Simulation summary

## barium zinc nitride Ba2ZnN2 [I4/mmm, tetragonal]
WC results
remark: doubtful: it includes the strain energy of another functional's geometry
E_form: -0.49 eV per atom

## Mn4Ga2GeC [P-3m1, trigonal]
rMS-RPBEl results
remark: doubtful: it includes the strain energy of another functional's geometry
E_form: -0.13 eV per atom

## Ti3Au3Zn3Al2Ga [P-1, triclinic]
HSE06 results
E_form: -0.37 eV per atom

## silver manganese vanadium sulfide Ag3Mn3VS8 [R-3m, rhombohedral]
PBEsol results
E_form: -0.46 eV per atom

## yttrium silver antimonide YAg2Sb [P63/mmc, hexagonal]
PET-OMat-S (machine-learned potential) results
E_form: -0.42 eV per atom

## C24H12F6 [P-1, triclinic]
rVV10 results
E_form: -0.33 eV per atom

## intermetallic MgNbCu4 [F-43m, cubic]
PBEsol results
E_form: 0.08 eV per atom

## intermetallic Au2CuIn [I4/mmm, tetragonal]
SevenNet-l3i5 (machine-learned potential) results
E_form: -0.10 eV per atom

## niobium boride Nb2B3 [Cmcm, orthorhombic]
OFR2 results
remark: doubtful: it includes the strain energy of another functional's geometry
E_form: -0.79 eV per atom

## C38H52N2S2 [P-1, triclinic]
r2SCAN+D3(BJ) results
remark: doubtful: the cell isn't fully relaxed
E_form: -0.14 eV per atom

## Heusler MnCo2Si [Fm-3m]
RPA@PBEsol results
remark: doubtful: it includes the strain energy of another functional's geometry
E_form: -0.38 eV per atom
experiment: formation enthalpy -169.6 kJ/mol (powder, 298 K, high-temperature direct synthesis calorimetry)

## zirconium tungsten nitride ZrWN2 [P-6, hexagonal]
TPSS results
E_form: -1.02 eV per atom

## Tl2NbSCl5 [I4mm, tetragonal]
PET-MAD-S 1.6 (machine-learned potential) results
E_form: -1.35 eV per atom

## tungsten digermanide (WGe2) [I4/mmm, tetragonal]
r2SCAN results
E_form: 0.12 eV per atom

## intermetallic ZrRhPdCo [Pmmm, orthorhombic]
OFR2 results
E_form: -0.53 eV per atom

## KO3I [P21/m, monoclinic]
PBEsol results
E_form: -1.07 eV per atom
experiment: formation enthalpy -508.2 kJ/mol, or -1.053 eV/atom (monoclinic, 298 K)

## intermetallic PtAg3 [I4/mmm, tetragonal]
r2SCAN+SOC results
E_form: 0.01 eV per atom

## gallium tin oxide GaSnO3 [P-31m, trigonal]
r2SCAN results
E_form: -1.76 eV per atom

## intermetallic CoCuAl [I4mm, tetragonal]
BEEF-vdW results
E_form: -0.20 eV per atom

## GdTlS2 [R-3m]
r2SCAN results
E_form: -1.70 eV per atom

## Pt5Se6Te4 [P-3m1, trigonal]
rev-vdW-DF2 results
remark: doubtful: it includes the strain energy of another functional's geometry
E_form: -0.30 eV per atom

## Ca3PClBr2 [P4/mmm]
SCAN results
E_form: -2.16 eV per atom

## Ti2FeIr2PdTl2 [P-4m2, tetragonal]
WC results
remark: doubtful: it includes the strain energy of another functional's geometry
E_form: -0.19 eV per atom

## ScSeF [C2/m]
r2SCAN results
remark: doubtful: it includes the strain energy of another functional's geometry
E_form: -2.88 eV per atom